Computed values

WC gives VHfBaSrO₆ [F4̄3m, cubic] (FM) a magnetic moment of 0.1 Bohr magnetons per atom.
r2SCAN gives Au₈InSn₂ intermetallic [C2/m, monoclinic] a formation energy per atom of 0.0 eV atom⁻¹.
PBEsol gives CoAg₄Cu₃ intermetallic [Pm, monoclinic] a lattice parameter along the a axis of 5.554 Å, a b-axis length of 2.719 Å, a c lattice constant of 7.419 Å, a density of 10.09 g cm⁻³, a nearest-neighbor distance averaged over all atoms of 2.596 Å and a lattice parameter β (conventional cell) of 90.71 °.
r2SCAN gives Sn₄VTaNb₂Sb₄ [I4mm, tetragonal] a D(E) averaged from about 0.4 eV below to about 0.4 eV above EF of 0.318 states/eV per atom.
PET-OMat-S (machine-learned potential) gives SrPdFeAs2 [F222] (+0.8% uniaxial strain along [001]) an average volume per atom of 20 Å³ per atom.
PBEsol gives Ba₄SbTe₂I [I4/mmm, tetragonal] an average volume per atom of 43 Å³ per atom.
rev-vdW-DF2 gives P₈S₉ [R3̄m, rhombohedral] a formation energy per atom of 0.0 eV atom⁻¹.
HSE06 predicts that zircon-type lutetium vanadate has an effective mass of electrons of 1.09 m0.
HSE03 gives the barium gallium aluminum germanide Ba₂Ga₃Al₄Ge [P4̄m2, tetragonal] ((001) biaxial strain, ε = +4.5%) an average volume per atom of 24 Å³ per atom.
PBEsol gives D03-ordered triiron aluminide (uniaxial [110] strain of +1.5%, laterally clamped) a magnetic moment of 1.5 Bohr magnetons per atom. In experiments on unstrained Fe3Al (Fm-3m), the saturation moment per atom is 1.3 μB.
SG4 predicts that the niobium nickel telluride NbNi₃Te₄ [P4̄3m, cubic] has an average volume per atom of 22 Å³ per atom.
EV93 gives CaLaIr4As4 [P4/mmm] a computed energy gap of 0.0 eV.
PET-OMAD-S (machine-learned potential) predicts that LaHgGa [P63/mmc] has an average volume per atom of 24 Å³ per atom.
PBEsol predicts that In₅GaN₃Sb₃ [Pmm2, orthorhombic] has an average volume per atom of 21 Å³ per atom.
PBEsol predicts that the barium vanadium oxide Ba₂V₂O₅ [P4/mmm, tetragonal] has a D(E) averaged from about 0.2 eV below to about 0.2 eV above EF of 0.426 states/eV per atom.
r2SCAN predicts that orthorhombic-I HfO2 [Pbca] (+2% uniaxial strain along [100]) has a lattice parameter along the a axis of 5.141 Å, a b-axis length of 9.916 Å, a c lattice constant of 5.186 Å, a density of 10.58 g cm⁻³, a nearest-neighbor distance averaged over all atoms of 2.072 Å and a shortest center-to-vertex distance in the Hf coordination polyhedron of 2.035 Å. In experiments on HfO2 (Pbca), a = 5.06, b = 10.017, c = 5.228 Å (diffraction, on the paper's own axes). In experiments on unstrained HfO2 (phase not stated), the density is 10.01 g/cm³.